Relaxed structures from a DFT study of Pt on Ti's site in Pb2ZrTiO6 (R3m)

They can include metastable forms and reference structures, such as a clean host or a free molecule. Learned potentials proposed many of the starting structures, and made any amorphous part.

A periodic cell (O78Pb26PtTi12Zr13, charge +2, atomic moments summing to 1.8 μB), relaxed in r2SCAN:
130
Lattice="11.4679 -3.3105 4.7477 8.6009 1.6552 -9.4954 2.867 8.2762 9.4954" pbc="T T T"
O 9.958 2.415 -7.579
Pt 8.6 1.653 -6.38
O 7.188 0.83 -5.33
O 9.994 0.78 -5.328
O 12.886 0.828 -5.32
O 15.77 0.813 -5.301
O 8.668 3.266 -5.304
Pb 11.453 3.32 -4.751
Zr 11.486 -0.007 -3.857
Zr 17.182 0.014 -3.87
Zr 8.594 4.985 -3.848
O 12.98 -0.879 -2.858
O 15.678 -0.878 -2.871
O 5.711 1.753 -2.868
O 11.445 1.755 -2.867
O 17.182 1.765 -2.876
O 7.079 4.082 -2.866
O 10.124 4.11 -2.855
O 12.806 4.078 -2.878
O 18.73 -0.825 -2.816
Pb 8.598 1.637 -2.444
Pb 14.337 1.666 -2.429
Pb 11.465 6.618 -2.443
Ti 14.332 -1.649 -1.491
Ti 5.736 3.3 -1.496
Ti 11.456 3.308 -1.488
Ti 17.193 3.304 -1.491
O 2.839 0.002 -0.565
O 8.606 0.003 -0.563
O 14.35 -0.004 -0.557
O 4.277 2.486 -0.555
O 7.152 2.468 -0.565
O 10.026 2.488 -0.56
O 12.899 2.478 -0.571
O 15.771 2.47 -0.561
O 18.638 2.453 -0.575
O 17.207 4.959 -0.559
O 10.044 7.461 -0.57
O 12.876 7.475 -0.557
O 11.478 4.972 -0.544
Pb 5.741 -0.003 -0.031
Pb 11.456 0.008 -0.026
Pb 17.166 0.012 -0.008
Pb 8.59 4.955 -0.033
Pb 14.339 4.972 -0.028
Zr 2.881 1.658 0.868
Zr 8.594 1.657 0.885
Zr 14.321 1.662 0.886
Zr 11.459 6.598 0.87
Zr 17.216 6.613 0.881
O 11.456 -1.568 1.889
O 4.391 0.78 1.878
O 7.081 0.759 1.886
O 10.112 0.774 1.884
O 12.812 0.772 1.888
O 15.852 0.78 1.872
O 2.855 3.404 1.877
O 8.573 3.418 1.879
O 14.33 3.422 1.879
O 20.062 3.405 1.887
O 9.942 5.736 1.876
O 7.256 5.781 1.887
O 12.982 5.759 1.887
O 15.671 5.768 1.883
O 18.731 5.752 1.893
O 11.414 8.389 1.894
Pb 8.606 -1.639 2.309
Pb 14.325 -1.646 2.309
Pb 5.729 3.303 2.321
Pb 11.464 3.31 2.313
Pb 17.2 3.303 2.319
Pb 8.476 8.191 2.296
Pb 14.452 8.214 2.297
Ti 5.738 0.007 3.254
Ti 11.463 0.004 3.252
Ti 8.597 4.958 3.254
Ti 14.327 4.963 3.254
Ti 20.065 4.968 3.259
O 12.881 -0.852 4.189
O 10.036 -0.849 4.183
O 17.205 1.65 4.183
O 5.732 1.652 4.187
O 11.464 1.654 4.188
O 4.287 4.125 4.186
O 7.151 4.147 4.181
O 10.021 4.128 4.183
O 12.894 4.14 4.184
O 15.767 4.139 4.178
O 18.632 4.144 4.189
O 8.605 6.632 4.179
O 14.344 6.624 4.187
O 20.112 6.621 4.197
Pb 14.324 1.648 4.715
Pb 8.598 1.665 4.718
Pb 5.709 6.607 4.723
Pb 17.207 6.609 4.716
Pb 11.468 6.659 4.742
Zr 5.734 3.312 5.636
Zr 11.462 3.329 5.62
Zr 17.177 3.299 5.62
Zr 8.569 8.265 5.644
O 7.259 2.445 6.638
O 9.966 2.411 6.635
O 12.954 2.407 6.633
O 15.661 2.431 6.629
O 5.714 5.067 6.635
O 11.452 5.086 6.612
O 17.22 5.061 6.625
O 4.376 7.406 6.635
O 7.08 7.397 6.639
O 10.124 7.425 6.626
O 12.82 7.397 6.63
Pb 11.474 0.143 7.045
Pb 8.587 4.965 7.073
Pb 14.333 4.976 7.062
Ti 14.337 1.653 8.001
Ti 5.722 6.618 8.011
Ti 11.464 6.628 8.002
O 12.885 0.823 8.929
O 14.327 3.307 8.925
O 7.154 5.787 8.937
O 10.026 5.799 8.927
O 12.892 5.781 8.923
O 15.764 5.79 8.92
O 18.638 5.784 8.923
Pb 11.473 3.328 9.471
Zr 14.333 4.967 10.361
O 12.825 4.088 11.385
O 8.572 6.712 11.384
Pb 14.31 4.967 14.022

A periodic cell (O78Pb26PtTi12Zr13, charge -2), relaxed in r2SCAN:
130
Lattice="11.4679 -3.3105 4.7477 8.6009 1.6552 -9.4954 2.867 8.2762 9.4954" pbc="T T T"
Pt 8.212 0.96 -6.321
O 9.904 0.375 -5.34
O 15.826 0.865 -5.304
O 12.937 0.823 -5.228
O 8.926 3.576 -5.248
Pb 11.301 3.283 -4.811
O 7.193 1.374 -4.639
Zr 11.417 -0.055 -3.882
Zr 17.226 -0.102 -3.839
Zr 8.606 4.988 -3.846
O 15.559 -0.813 -2.934
O 11.288 1.764 -2.943
O 7.139 3.943 -2.883
O 12.916 -0.858 -2.8
O 5.465 1.744 -2.754
O 17.158 1.689 -2.806
O 12.832 4.079 -2.849
O 10.166 4.22 -2.79
O 18.418 -1.203 -2.679
Pb 8.547 1.639 -2.611
Pb 14.413 1.603 -2.472
Pb 11.504 6.538 -2.486
Ti 14.324 -1.654 -1.507
Ti 5.753 3.291 -1.504
Ti 11.472 3.267 -1.503
Ti 17.251 3.268 -1.489
O 12.942 7.385 -0.658
O 2.825 0.023 -0.584
O 7.16 2.446 -0.569
O 12.873 2.382 -0.636
O 15.69 2.591 -0.574
O 17.175 4.992 -0.591
O 8.567 -0.058 -0.489
O 14.364 0.001 -0.547
O 10.073 2.516 -0.487
O 4.297 2.621 -0.481
O 11.579 4.934 -0.528
O 10.026 7.423 -0.539
O 18.553 2.522 -0.43
Pb 17.327 -0.082 -0.102
Pb 14.415 4.899 -0.096
Pb 5.874 -0.065 -0.04
Pb 11.545 0.015 -0.043
Pb 8.535 4.913 -0.046
Zr 11.476 6.535 0.814
Zr 8.644 1.622 0.851
Zr 14.393 1.641 0.862
Zr 2.976 1.665 0.869
Zr 17.21 6.602 0.88
O 11.896 8.443 1.512
O 1.264 1.037 1.615
O 12.78 0.857 1.825
O 14.187 3.434 1.82
O 11.465 -1.533 1.894
O 7.065 0.846 1.869
O 8.522 3.429 1.863
O 19.986 3.461 1.938
O 15.729 5.656 1.872
O 7.284 5.814 1.877
O 9.986 5.772 1.911
O 18.754 5.815 1.881
O 4.385 0.76 1.951
O 10.106 0.809 1.957
O 15.876 0.932 1.984
O 2.739 3.407 1.969
O 13.047 5.898 1.956
Pb 8.46 8.108 2.196
Pb 14.188 8.132 2.25
Pb 8.523 -1.728 2.323
Pb 14.43 -1.702 2.29
Pb 5.877 3.208 2.294
Pb 11.544 3.158 2.294
Pb 17.226 3.29 2.308
Ti 14.325 4.929 3.246
Ti 5.699 -0.039 3.273
Ti 11.475 -0.045 3.266
Ti 8.632 4.933 3.261
Ti 20.081 4.939 3.261
O 12.992 -0.716 4.108
O 15.749 3.997 4.13
O 5.809 1.661 4.167
O 11.525 1.667 4.187
O 17.39 1.665 4.183
O 10.012 4.111 4.202
O 4.305 4.167 4.217
O 7.163 4.172 4.159
O 12.883 4.152 4.19
O 18.612 4.218 4.207
O 14.501 6.514 4.249
O 8.673 6.653 4.191
O 20.055 6.652 4.159
O 10.125 -0.854 4.317
Pb 8.56 1.521 4.737
Pb 14.285 1.61 4.71
Pb 11.427 6.507 4.677
Pb 5.683 6.556 4.7
Pb 17.142 6.605 4.696
Zr 5.722 3.262 5.612
Zr 17.164 3.275 5.609
Zr 8.589 8.272 5.625
Zr 11.452 3.248 5.655
O 7.259 2.415 6.588
O 15.71 2.368 6.612
O 5.784 5.057 6.594
O 17.131 5.061 6.614
O 4.386 7.384 6.612
O 7.052 7.44 6.625
O 9.923 2.421 6.662
O 13.036 2.531 6.654
O 11.385 5.012 6.671
O 12.81 7.322 6.678
O 10.113 7.44 6.654
Pb 11.67 -0.325 7.02
Pb 8.653 4.887 7.052
Pb 14.306 4.936 7.054
Ti 14.349 1.663 8.026
Ti 5.768 6.581 7.971
Ti 11.48 6.606 8.001
O 18.705 5.81 8.846
O 14.472 3.387 8.897
O 12.886 5.737 8.935
O 9.994 5.818 8.928
O 7.172 5.821 8.954
O 15.793 5.86 8.98
O 12.936 1.094 9.095
Pb 3.083 8.298 9.309
Pb 11.518 3.276 9.461
Zr 14.345 4.973 10.383
O 12.84 4.061 11.363
O 8.701 6.724 11.398

A periodic cell (O78Pb26PtTi12Zr13, charge -1, atomic moments summing to 1 μB), relaxed in r2SCAN:
130
Lattice="11.4679 -3.3105 4.7477 8.6009 1.6552 -9.4954 2.867 8.2762 9.4954" pbc="T T T"
O 10.195 2.193 -7.839
Pt 8.62 1.66 -6.355
O 10.035 0.688 -5.26
O 15.723 0.725 -5.292
O 12.875 0.911 -5.315
O 8.801 3.384 -5.281
O 6.813 0.946 -5.244
Pb 11.403 3.279 -4.788
Zr 11.468 -0.002 -3.876
Zr 17.218 -0.01 -3.877
Zr 8.614 4.954 -3.863
O 13.067 -0.748 -2.876
O 18.785 -0.725 -2.853
O 17.07 1.749 -2.867
O 7.168 3.924 -2.875
O 12.887 3.94 -2.861
O 10.208 4.218 -2.854
O 15.775 -1.012 -2.837
O 5.522 1.731 -2.825
O 11.331 1.745 -2.849
Pb 8.646 1.647 -2.452
Pb 14.343 1.633 -2.442
Pb 11.498 6.639 -2.439
Ti 14.32 -1.671 -1.487
Ti 5.762 3.319 -1.504
Ti 11.492 3.31 -1.492
Ti 17.204 3.288 -1.493
O 3.055 0.01 -0.639
O 8.715 -0.016 -0.561
O 14.441 -0.015 -0.557
O 7.111 2.365 -0.564
O 12.846 2.382 -0.557
O 18.586 2.407 -0.555
O 4.254 2.626 -0.581
O 9.978 2.587 -0.571
O 15.702 2.588 -0.569
O 17.299 4.952 -0.56
O 11.614 4.965 -0.548
O 9.962 7.332 -0.547
O 12.823 7.601 -0.538
Pb 17.282 -0.107 -0.061
Pb 0.138 0.026 -0.129
Pb 5.794 -0.032 -0.037
Pb 11.508 0 -0.041
Pb 14.33 4.943 -0.035
Pb 8.592 4.961 -0.035
Zr 2.974 1.722 0.837
Zr 8.624 1.644 0.874
Zr 14.374 1.637 0.881
Zr 11.466 6.617 0.883
Zr 17.197 6.603 0.891
O 11.324 -1.565 1.873
O 7.184 0.64 1.884
O 12.893 0.656 1.871
O 4.498 0.879 1.868
O 10.203 0.894 1.883
O 15.935 0.912 1.905
O 2.707 3.401 1.912
O 8.45 3.386 1.879
O 14.203 3.39 1.869
O 19.924 3.394 1.9
O 10.005 5.607 1.879
O 15.754 5.602 1.899
O 7.287 5.811 1.892
O 13.049 5.836 1.889
O 18.777 5.835 1.883
O 11.306 8.307 1.946
Pb 8.606 -1.677 2.304
Pb 14.354 -1.64 2.27
Pb 11.504 3.305 2.298
Pb 17.202 3.311 2.302
Pb 5.811 3.353 2.31
Pb 14.329 8.353 2.286
Pb 8.615 8.307 2.36
Ti 5.752 0.003 3.249
Ti 11.473 -0.004 3.248
Ti 8.62 4.965 3.255
Ti 14.337 4.979 3.251
Ti 20.072 4.955 3.267
O 12.845 -0.954 4.161
O 9.986 -0.738 4.179
O 5.877 1.644 4.18
O 11.601 1.641 4.184
O 17.357 1.653 4.181
O 4.241 4.043 4.189
O 9.978 4.017 4.175
O 15.702 3.989 4.175
O 7.114 4.213 4.192
O 12.852 4.208 4.179
O 18.571 4.235 4.192
O 8.691 6.581 4.206
O 14.47 6.567 4.231
O 20.161 6.615 4.181
Pb 8.59 1.655 4.712
Pb 14.326 1.73 4.688
Pb 5.738 6.6 4.7
Pb 17.213 6.636 4.721
Pb 11.484 6.679 4.719
Zr 5.716 3.294 5.633
Zr 11.461 3.314 5.624
Zr 17.207 3.314 5.627
Zr 8.581 8.25 5.678
O 10.009 2.335 6.631
O 15.742 2.316 6.615
O 7.315 2.543 6.625
O 13.047 2.549 6.622
O 11.33 5.067 6.618
O 17.036 5.061 6.627
O 7.114 7.18 6.616
O 12.893 7.272 6.649
O 4.434 7.507 6.626
O 10.185 7.51 6.644
O 5.549 5.018 6.662
Pb 14.332 4.972 7.04
Pb 11.509 0.015 7.076
Pb 8.604 4.913 7.057
Ti 14.346 1.654 8
Ti 5.764 6.619 7.998
Ti 11.468 6.601 8.009
O 14.456 3.319 8.92
O 12.811 5.664 8.942
O 9.97 5.877 8.933
O 15.644 5.926 8.913
O 12.846 0.978 8.954
O 18.436 5.619 8.996
O 7.097 5.673 8.953
Pb 11.461 3.283 9.467
Zr 14.328 4.957 10.367
O 12.878 3.96 11.382
O 8.503 6.704 11.375

A periodic cell (O78Pb26PtTi12Zr13, charge +1, atomic moments summing to 0.9 μB), relaxed in r2SCAN:
130
Lattice="11.4679 -3.3105 4.7477 8.6009 1.6552 -9.4954 2.867 8.2762 9.4954" pbc="T T T"
O 9.961 2.456 -7.601
Pt 8.627 1.648 -6.387
O 7.217 0.816 -5.304
O 10.056 0.794 -5.348
O 12.919 0.823 -5.322
O 15.784 0.817 -5.303
O 8.67 3.321 -5.28
Pb 11.45 3.305 -4.784
Zr 11.518 -0.005 -3.868
Zr 17.247 -0.004 -3.885
Zr 8.622 4.952 -3.869
O 13.005 -0.872 -2.856
O 15.705 -0.865 -2.887
O 5.74 1.752 -2.867
O 11.481 1.762 -2.879
O 17.19 1.765 -2.887
O 7.1 4.088 -2.854
O 12.826 4.108 -2.871
O 18.728 -0.825 -2.779
O 10.152 4.114 -2.849
Pb 8.622 1.658 -2.46
Pb 11.52 6.562 -2.461
Pb 14.396 1.65 -2.444
Ti 14.364 -1.648 -1.506
Ti 5.758 3.309 -1.502
Ti 11.495 3.297 -1.501
Ti 17.224 3.302 -1.511
O 2.802 0.003 -0.565
O 8.621 0.002 -0.575
O 14.383 -0.001 -0.571
O 4.297 2.477 -0.563
O 7.179 2.47 -0.573
O 10.053 2.489 -0.575
O 12.925 2.465 -0.576
O 15.79 2.486 -0.569
O 18.657 2.48 -0.576
O 11.521 4.97 -0.554
O 17.23 4.97 -0.58
O 10.04 7.438 -0.566
O 12.865 7.522 -0.586
Pb 5.8 -0.008 -0.027
Pb 11.488 0.015 -0.034
Pb 17.236 -0.001 -0.032
Pb 14.365 4.939 -0.035
Pb 8.604 4.962 -0.039
Zr 2.923 1.668 0.862
Zr 8.624 1.66 0.871
Zr 14.361 1.651 0.878
Zr 11.483 6.593 0.859
O 11.47 -1.559 1.877
O 4.422 0.796 1.869
O 7.117 0.759 1.875
O 10.156 0.8 1.865
O 12.85 0.756 1.876
O 15.876 0.775 1.878
O 2.865 3.407 1.874
O 8.595 3.414 1.874
O 14.335 3.418 1.862
O 20.072 3.403 1.868
O 9.972 5.735 1.875
O 15.711 5.749 1.878
O 18.742 5.739 1.862
O 7.285 5.777 1.873
O 13.035 5.792 1.867
O 11.481 8.362 1.864
Pb 8.623 -1.66 2.312
Pb 14.353 -1.63 2.292
Pb 5.77 3.306 2.316
Pb 11.477 3.286 2.311
Pb 17.254 3.316 2.307
Pb 8.555 8.213 2.297
Pb 14.404 8.156 2.292
Ti 11.486 -0.009 3.247
Ti 8.623 4.962 3.248
Ti 14.354 4.95 3.247
Ti 20.106 4.963 3.245
Ti 5.75 -0.003 3.252
O 12.9 -0.853 4.18
O 10.033 -0.815 4.17
O 17.225 1.645 4.186
O 5.767 1.659 4.177
O 11.492 1.658 4.168
O 4.321 4.146 4.171
O 10.045 4.126 4.172
O 12.913 4.138 4.164
O 15.774 4.111 4.172
O 18.638 4.139 4.164
O 7.173 4.155 4.174
O 8.617 6.626 4.175
O 14.37 6.617 4.176
O 20.066 6.618 4.181
Pb 8.621 1.644 4.708
Pb 14.349 1.662 4.712
Pb 5.731 6.624 4.703
Pb 17.284 6.625 4.7
Pb 11.492 6.652 4.716
Zr 5.753 3.308 5.622
Zr 11.489 3.314 5.615
Zr 17.213 3.311 5.616
Zr 8.606 8.273 5.632
O 9.964 2.442 6.62
O 12.999 2.434 6.621
O 15.695 2.434 6.62
O 7.27 2.453 6.628
O 5.701 5.079 6.626
O 11.47 5.078 6.602
O 17.245 5.067 6.621
O 4.395 7.436 6.622
O 7.093 7.415 6.641
O 10.144 7.41 6.615
O 12.838 7.404 6.609
Pb 11.534 0.027 7.078
Pb 8.663 4.937 7.051
Pb 14.358 4.982 7.051
Ti 14.366 1.663 7.991
Ti 5.774 6.608 7.972
Ti 11.491 6.63 7.987
O 12.917 0.845 8.927
O 14.368 3.317 8.92
O 7.161 5.794 8.931
O 10.044 5.802 8.91
O 12.924 5.793 8.904
O 15.797 5.798 8.916
O 18.675 5.79 8.914
Pb 3.073 8.179 9.241
Pb 11.49 3.289 9.463
Zr 8.632 4.96 10.363
Zr 14.347 4.97 10.352
O 12.84 4.096 11.385
O 8.624 6.716 11.372

A periodic cell (O78Pb26PtTi12Zr13, charge +3, atomic moments summing to 2.7 μB), relaxed in r2SCAN:
130
Lattice="11.4679 -3.3105 4.7477 8.6009 1.6552 -9.4954 2.867 8.2762 9.4954" pbc="T T T"
O 10.056 2.236 -7.575
Pt 8.603 1.662 -6.385
O 9.869 0.654 -5.324
O 15.708 0.716 -5.288
O 7.1 1.044 -5.336
O 12.817 0.97 -5.314
O 8.826 3.253 -5.31
Pb 11.489 3.338 -4.762
Zr 17.18 0.024 -3.878
Zr 11.519 -0.007 -3.848
Zr 8.6 5.01 -3.842
O 15.767 -0.996 -2.862
O 5.586 1.762 -2.871
O 11.31 1.763 -2.874
O 17.059 1.762 -2.866
O 7.155 3.972 -2.87
O 12.89 3.967 -2.876
O 10.198 4.231 -2.862
O 13.061 -0.753 -2.845
O 18.856 -0.677 -2.837
Pb 8.614 1.661 -2.456
Pb 11.458 6.62 -2.456
Pb 14.359 1.681 -2.436
Ti 14.345 -1.643 -1.485
Ti 5.746 3.31 -1.496
Ti 11.466 3.312 -1.49
Ti 17.199 3.314 -1.481
O 2.985 0.008 -0.552
O 8.737 0.017 -0.573
O 18.582 2.345 -0.57
O 7.103 2.385 -0.562
O 12.839 2.383 -0.559
O 9.981 2.599 -0.558
O 15.716 2.591 -0.553
O 9.993 7.368 -0.556
O 14.48 -0.006 -0.543
O 4.229 2.598 -0.549
O 11.601 4.981 -0.543
O 17.336 4.963 -0.548
O 12.824 7.611 -0.534
Pb 5.74 -0.001 -0.046
Pb 11.459 0.024 -0.034
Pb 17.18 0.019 -0.02
Pb 8.596 4.962 -0.044
Pb 14.357 4.975 -0.04
Zr 2.894 1.665 0.869
Zr 8.593 1.667 0.882
Zr 14.325 1.665 0.893
Zr 11.469 6.591 0.869
O 11.33 -1.565 1.904
O 7.161 0.635 1.887
O 12.889 0.667 1.903
O 4.476 0.923 1.885
O 10.182 0.9 1.881
O 15.928 0.908 1.875
O 2.742 3.403 1.884
O 8.448 3.423 1.884
O 14.219 3.429 1.89
O 19.951 3.414 1.897
O 10.022 5.622 1.88
O 15.744 5.675 1.88
O 7.338 5.919 1.895
O 13.052 5.883 1.894
O 18.809 5.879 1.904
O 11.235 8.409 1.897
Pb 8.638 -1.616 2.287
Pb 14.34 -1.646 2.296
Pb 5.729 3.305 2.31
Pb 11.46 3.312 2.305
Pb 17.194 3.302 2.31
Pb 8.477 8.201 2.285
Pb 14.487 8.201 2.282
Ti 5.746 0.019 3.261
Ti 11.475 0.01 3.26
Ti 8.607 4.969 3.264
Ti 14.333 4.968 3.252
Ti 20.075 4.98 3.271
O 12.818 -0.952 4.207
O 9.976 -0.723 4.188
O 5.875 1.659 4.192
O 11.583 1.659 4.192
O 17.325 1.656 4.19
O 4.236 4.036 4.2
O 9.972 4.035 4.193
O 15.721 4.059 4.184
O 7.112 4.266 4.2
O 12.854 4.261 4.201
O 18.589 4.265 4.204
O 8.753 6.643 4.179
O 14.472 6.646 4.18
O 20.258 6.621 4.215
Pb 14.333 1.643 4.711
Pb 8.607 1.671 4.708
Pb 5.721 6.618 4.718
Pb 11.487 6.623 4.73
Pb 17.227 6.587 4.699
Zr 5.748 3.329 5.642
Zr 11.476 3.335 5.623
Zr 17.183 3.304 5.624
Zr 8.578 8.268 5.647
O 10.05 2.288 6.643
O 15.735 2.331 6.641
O 13.022 2.513 6.636
O 7.34 2.564 6.642
O 11.34 5.079 6.631
O 17.099 5.067 6.625
O 7.165 7.289 6.643
O 12.905 7.283 6.619
O 4.453 7.536 6.649
O 10.207 7.542 6.608
O 5.595 5.073 6.65
Pb 11.471 0.167 7.03
Pb 8.593 4.986 7.063
Pb 14.346 4.975 7.057
Ti 14.343 1.658 8.007
Ti 5.726 6.623 8.024
Ti 11.478 6.642 8.001
O 12.833 0.922 8.93
O 14.439 3.306 8.938
O 7.107 5.702 8.946
O 12.842 5.701 8.934
O 18.588 5.676 8.926
O 9.983 5.922 8.939
O 15.724 5.889 8.926
Pb 11.505 3.352 9.465
Zr 8.635 4.96 10.376
Zr 14.35 4.978 10.367
O 12.909 3.987 11.396
O 8.413 6.718 11.392
Pb 14.32 4.962 14.013

A periodic cell (O36Pb12PtTi5Zr6, charge +2, atomic moments summing to 1.8 μB), relaxed in r2SCAN:
60
Lattice="5.7339 -6.621 -4.7477 -2.867 8.2762 -4.7477 5.7339 6.621 4.7477" pbc="T T T"
O 4.097 2.5 -7.625
Pt 2.896 1.639 -6.347
O 5.728 -1.714 -5.26
O 4.441 0.927 -5.348
O 4.307 5.716 -5.289
O 1.438 5.83 -5.257
O 1.708 0.751 -5.151
O 2.914 3.266 -5.246
O 7.147 5.782 -5.249
Pb 5.761 3.328 -4.805
Zr 5.687 -0.004 -3.851
Zr 2.858 4.901 -3.879
Zr 8.613 4.999 -3.882
O 7.152 4.049 -2.851
O 3.033 6.685 -2.88
O 4.124 9.182 -2.868
O 7.112 -1.008 -2.828
O 4.129 -0.81 -2.842
O 5.821 1.743 -2.823
O 1.342 4.116 -2.805
O 4.456 4.139 -2.82
O 8.683 6.682 -2.777
O 1.404 8.893 -2.775
O 7.15 8.978 -2.691
Pb 2.642 1.497 -2.566
Pb 5.961 -3.256 -2.5
Pb 8.516 1.824 -2.498
Pb 5.568 6.469 -2.532
Pb 0.133 6.648 -2.464
Ti 2.918 -1.701 -1.491
Ti 8.647 -1.681 -1.461
Ti -0.025 3.32 -1.506
Ti 5.722 3.268 -1.502
Ti 2.875 8.283 -1.495
O 5.817 4.978 -0.563
O 4.407 7.505 -0.598
O 4.345 12.292 -0.553
O 8.445 -0.076 -0.466
O 2.699 -0.028 -0.535
O 10.105 2.328 -0.531
O 1.416 2.419 -0.543
O 4.393 2.455 -0.453
O 7.239 2.533 -0.546
O 1.544 7.29 -0.525
O 2.84 9.881 -0.513
Pb 0.144 0.161 -0.26
Pb 5.894 -0.079 -0.097
Pb 2.695 4.951 -0.058
Pb 5.68 9.912 -0.063
Pb 8.45 4.944 -0.049
Zr 2.985 1.651 0.821
Zr 8.647 1.622 0.872
Zr 5.597 6.548 0.876
O 2.766 3.343 1.911
O 8.537 3.41 1.878
O 7.157 5.726 1.917
O 4.112 5.754 1.92
O 5.869 8.301 1.885
O 4.349 10.564 1.897
Pb 5.931 3.25 2.26

A periodic cell (O78Pb26PtTi12Zr13, charge -2), relaxed in r2SCAN:
130
Lattice="11.4679 -3.3105 4.7477 8.6009 1.6552 -9.4954 2.867 8.2762 9.4954" pbc="T T T"
O 10.253 2.61 -7.066
Pt 8.985 1.873 -5.657
O 10.057 0.185 -5.476
O 8.076 3.652 -5.451
O 15.71 0.826 -5.316
O 12.842 0.917 -5.314
O 7.307 0.898 -4.99
Pb 11.506 3.349 -4.811
Zr 11.49 -0.033 -3.887
Zr 17.117 0.097 -3.908
Zr 8.592 4.995 -3.867
O 18.661 -0.874 -3.113
O 11.434 1.743 -2.891
O 10.074 4.042 -2.893
O 13.019 -0.821 -2.843
O 15.703 -0.84 -2.818
O 5.677 1.781 -2.782
O 17.318 1.761 -2.78
O 7.072 4.123 -2.827
O 12.835 4.125 -2.809
Pb 8.706 1.657 -2.468
Pb 14.289 1.609 -2.387
Pb 11.464 6.65 -2.448
Ti 14.415 -1.676 -1.464
Ti 5.745 3.296 -1.45
Ti 11.473 3.29 -1.511
Ti 17.186 3.363 -1.487
O 10.034 2.486 -0.579
O 12.882 2.453 -0.562
O 11.407 4.943 -0.593
O 17.088 5.046 -0.596
O 12.954 7.342 -0.61
O 10.07 7.484 -0.609
O 2.802 -0.007 -0.454
O 8.647 -0.015 -0.519
O 14.33 0.01 -0.538
O 4.276 2.493 -0.519
O 7.164 2.502 -0.5
O 15.756 2.521 -0.547
O 18.658 2.753 -0.503
Pb 5.743 0.029 -0.005
Pb 11.496 -0.035 -0.011
Pb 17.229 -0.016 -0.022
Pb 8.585 4.911 0.007
Pb 14.433 4.908 -0.026
Zr 11.489 6.513 0.848
Zr 8.623 1.646 0.887
Zr 14.346 1.63 0.922
Zr 17.206 6.642 0.898
Zr 2.826 1.656 0.987
O 11.494 8.339 1.624
O 4.498 0.858 1.836
O 11.499 -1.545 1.912
O 7.154 0.763 1.915
O 10.196 0.834 1.872
O 12.862 0.752 1.947
O 8.69 3.408 1.881
O 14.319 3.421 1.864
O 20.116 3.432 1.88
O 3.046 3.464 1.891
O 7.258 5.69 1.947
O 15.711 5.71 1.873
O 18.709 5.706 1.865
O 9.961 5.784 1.929
O 15.849 0.852 1.983
O 13.043 5.841 1.958
Pb 14.163 8.141 2.188
Pb 8.561 -1.622 2.3
Pb 11.403 3.241 2.349
Pb 17.212 3.245 2.342
Pb 5.705 3.29 2.316
Pb 9.161 8.613 2.34
Pb 14.381 -1.665 2.402
Ti 20.058 4.968 3.243
Ti 5.677 0.01 3.255
Ti 11.478 -0.006 3.291
Ti 14.381 4.928 3.286
Ti 8.608 5.041 3.29
O 9.974 -0.762 4.132
O 20.051 6.64 4.135
O 5.724 1.689 4.175
O 11.474 1.672 4.194
O 15.821 4.04 4.161
O 7.247 4.088 4.216
O 10.055 4.098 4.186
O 12.94 4.136 4.215
O 18.662 4.127 4.204
O 4.369 4.219 4.202
O 12.85 -0.84 4.329
O 17.244 1.643 4.263
O 14.583 6.497 4.284
O 8.634 6.599 4.315
Pb 22.793 6.556 4.65
Pb 14.421 1.662 4.747
Pb 8.613 1.848 4.675
Pb 17.168 6.593 4.731
Pb 11.447 6.659 4.718
Pb 5.739 6.636 4.752
Zr 5.738 3.322 5.643
Zr 11.516 3.338 5.656
Zr 17.275 3.327 5.68
Zr 8.614 8.297 5.69
O 7.249 2.398 6.605
O 9.926 2.515 6.619
O 5.846 5.087 6.625
O 17.172 5.107 6.63
O 4.367 7.354 6.649
O 12.781 7.454 6.631
O 13.005 2.418 6.662
O 15.69 2.544 6.651
O 11.527 5.05 6.695
O 10.068 7.351 6.743
O 7.035 7.508 6.689
Pb 11.262 -0.002 6.985
Pb 14.419 4.923 7.08
Pb 8.635 5.027 7.064
Ti 14.325 1.653 8.018
Ti 5.74 6.63 8.033
Ti 11.497 6.622 8.023
O 7.213 5.875 8.944
O 12.977 5.85 8.946
O 12.969 0.77 8.955
O 14.331 3.321 8.953
O 10.102 5.743 8.984
O 15.826 5.774 8.957
O 18.691 5.853 8.995
Pb 11.439 3.325 9.45
Zr 14.34 4.978 10.392
O 12.811 4.128 11.375
O 8.636 6.738 11.39

A periodic cell (O36Pb12PtTi5Zr6, charge -2), relaxed in r2SCAN with forces of up to 0.27 eV/Å left:
60
Lattice="5.7339 -6.621 -4.7477 -2.867 8.2762 -4.7477 5.7339 6.621 4.7477" pbc="T T T"
O 4.097 2.689 -7.586
Pt 2.795 1.793 -6.327
O 7.235 6.069 -5.274
O 5.722 -1.819 -5.168
O 4.603 0.507 -5.209
O 2.61 3.44 -5.182
O 4.433 5.68 -5.201
O 1.49 5.982 -5.227
Pb 3.024 -1.258 -4.946
Pb 0.098 3.332 -4.827
Pb 5.675 3.313 -4.795
Zr 2.849 5.013 -3.862
Zr 8.589 5.034 -3.875
Zr 5.829 -0.003 -3.766
O 6.703 8.687 -3.339
O 7.197 -1.258 -2.9
O 6.917 4.29 -2.946
O 3.935 9.325 -2.911
O 4.229 -0.842 -2.794
O 5.888 1.77 -2.836
O 4.234 3.928 -2.81
O 1.249 4.258 -2.817
O 8.671 6.73 -2.792
O 3.018 6.765 -2.821
O 1.304 8.839 -2.818
O 3.035 -3.273 -2.71
Pb 5.533 -3.263 -2.474
Pb 2.844 1.717 -2.457
Pb 8.648 1.757 -2.516
Pb 5.756 6.703 -2.549
Pb 0.022 6.657 -2.389
Ti 2.797 -1.631 -1.499
Ti 8.516 -1.594 -1.508
Ti -0.013 3.328 -1.489
Ti 5.7 3.378 -1.511
Ti 2.872 8.307 -1.49
O 8.241 0.084 -0.789
O 7.238 2.721 -0.681
O 2.828 0.027 -0.555
O 10.09 2.328 -0.575
O 1.546 2.558 -0.61
O 4.385 7.692 -0.567
O 2.606 10 -0.563
O 4.408 2.371 -0.512
O 5.534 4.963 -0.502
O 1.62 7.288 -0.462
O 7.2 7.34 -0.468
O 4.368 12.359 -0.476
Pb 5.522 0.001 -0.071
Pb 11.228 0.059 -0.098
Pb 2.87 4.939 -0.081
Zr 8.378 1.806 0.791
Zr 2.786 1.654 0.88
Zr 5.749 6.635 0.85
O 3.165 3.364 1.917
O 7.206 5.69 1.941
O 4.127 5.931 1.87
O 5.854 8.405 1.862
O 4.251 10.65 1.97
Pb 5.588 3.374 2.297
